First-principles data

[PBE] δ-TiH2: cell volume per atom = 7.2 A^3/atom [lab value: volume 7.42 Å³/atom (diffraction)]
[r2SCAN] monoclinic Ti3N2O3 (space group No. 8), -0.5% equibiaxial strain in (010): cell volume per atom = 11.4 A^3/atom
[optB88-vdW] tetragonal ordered Sc0.5Ga0.5N (space group No. 123), +1.6% [110] uniaxial strain: cell volume per atom = 10.8 A^3/atom
[PET-OMat-S (machine-learned potential)] Sr3AsSb (space group Pm-3m): cell volume per atom = 40.0 A^3/atom
[MACE-MPA-0+D3(BJ) (machine-learned potential)] rhombohedral NaTaS3 (space group No. 161): cell volume per atom = 20.9 A^3/atom
[PBEsol] tetragonal GaSb2P3 (space group No. 119): cell volume per atom = 25.1 A^3/atom
[PBEsol] trigonal AlBN2 (space group No. 156): cell volume per atom = 8.2 A^3/atom
[PBE] MgZn2-type Be2Cr (remark: doubtful): cell volume per atom = 8.8 A^3/atom
[r2SCAN] InSbSe4 (space group Cmmm): cell volume per atom = 28.0 A^3/atom
[PBE] trigonal Al6As5Sb (space group No. 156), +0.5% equibiaxial strain in (0001): cell volume per atom = 24.8 A^3/atom
[PET-OMAD-S (machine-learned potential)] rhombohedral Mg2Cd4ZnS7 (space group No. 166), -1% equibiaxial strain in (0001): cell volume per atom = 18.3 A^3/atom
[MEAM (force field)] tetragonal MnFeCo6 (space group No. 123), -1.6% equibiaxial strain in (110): cell volume per atom = 11.1 A^3/atom
[optB86b-vdW] monoclinic ordered Sn0.5Ge0.5 (space group No. 12): cell volume per atom = 23.5 A^3/atom
[PBEsol] rhombohedral Li2IrReO6 (space group No. 146), -1% equibiaxial strain in (0001): cell volume per atom = 9.8 A^3/atom
[r²SCAN+rVV10] orthorhombic Nb2WMoS8 (space group No. 25), +1% equibiaxial strain in (010): cell volume per atom = 18.8 A^3/atom
[r2SCAN] cubic Li2TaNbO6 (space group No. 225): cell volume per atom = 12.2 A^3/atom
[PBE] HfPtSi2 (space group Pmn21), +1.5% biaxial strain in the (100) plane: cell volume per atom = 15.9 A^3/atom
[PET-OMAD-S+D3(BJ) (machine-learned potential)] Ruddlesden-Popper Ba2PbO4: cell volume per atom = 17.2 A^3/atom [lab value: volume 17.53 Å³/atom (diffraction)]
[LDA] GeAl2Te4 (space group R-3m): cell volume per atom = 26.5 A^3/atom
[PBE] trigonal TaV4CN4 (space group No. 156): cell volume per atom = 9.3 A^3/atom
[PET-OMAD-S (machine-learned potential)] hexagonal NbPbS2 (space group No. 194): cell volume per atom = 21.3 A^3/atom
[CHGNet 0.3.0 (machine-learned potential)] cubic PbHfO3 (space group Pm-3m): cell volume per atom = 14.3 A^3/atom [lab value: PbHfO3 (Pbam): volume 14.10 Å³/atom (100 K, diffraction)]
[PBE] monoclinic DyCo3As2 (space group No. 12): cell volume per atom = 14.5 A^3/atom
[PBE+D3(BJ)] orthorhombic V2O5 (space group No. 59): cell volume per atom = 12.9 A^3/atom [lab value: volume 12.91 Å³/atom (diffraction)]